DFT results

Within HSE06@PBE, a two-dimensional (2D) nanosheet of ordered AlSe₀.₅S₀.₅ [P6₃mc] (1L) is found to have a calculated smallest valence-to-conduction band gap at the same k-point of 3.478 eV.
Within AM05, the Ge₃SSeTe (11-20) surface [P3m1] (7.9 Å thick layer) is found to have a calculated smallest valence-to-conduction band gap at the same k-point of 0.956 eV.
Within HSE06@PBE, the ordered Si₀.₇₅Ge₀.₂₅ (010) surface [Imm2] (12.9 Å film with H-terminated surfaces) is found to have a calculated smallest valence-to-conduction band gap at the same k-point of 1.357 eV.
Within PBEsol, the (010) surface of HfTiS4 [Pc] (17.9 Å film) is found to have a calculated smallest valence-to-conduction band gap at the same k-point of 0.449 eV.
Within PBE0@PBE, the Zn₃SSeTe (11-20) surface [P3m1] (8.1 Å thick layer) is found to have a calculated smallest valence-to-conduction band gap at the same k-point of 3.517 eV.
the ZnSiN₂ (11-20) surface [P3m1] (4.6 Å thick layer) was studied in HSE06@PBE, where its calculated smallest valence-to-conduction band gap at the same k-point equals 2.508 eV.
the rocksalt ScN (110) surface (9.5 Å thick layer) was studied in LDA, where its calculated smallest valence-to-conduction band gap at the same k-point equals 0.662 eV. Experiment gives bulk ScN (rock-salt, Fm-3m) a smallest direct gap of 2.1 eV.
Within r2SCAN, the zincblende Si₀.₅Ge₀.₅ (110) surface (17.8 Å film with H-terminated surfaces) is found to have a calculated smallest valence-to-conduction band gap at the same k-point of 1.066 eV.
the B₃NP₂ (100) surface [Imm2] (7.5 Å thick layer) was studied in HSE06, where its calculated smallest valence-to-conduction band gap at the same k-point equals 2.164 eV.
Within HSE06@PBE, the ordered Ga₀.₅Al₀.₅N (11-20) surface [P3m1] (7.9 Å thick layer) is found to have a calculated smallest valence-to-conduction band gap at the same k-point of 3.420 eV.
Within LDA (VWN), a two-dimensional (2D) nanosheet of P-AuBr (N = 2 layers) is found to have a calculated smallest valence-to-conduction band gap at the same k-point of 1.525 eV.
Within HSE06+D3(BJ), a two-dimensional (2D) nanosheet of 4H-SnS₂ [P6₃mc] (1L) is found to have a calculated smallest valence-to-conduction band gap at the same k-point of 2.698 eV. When bulk SnS2 (P-3m1) is measured, the smallest direct gap is 2.88 eV (optical measurement).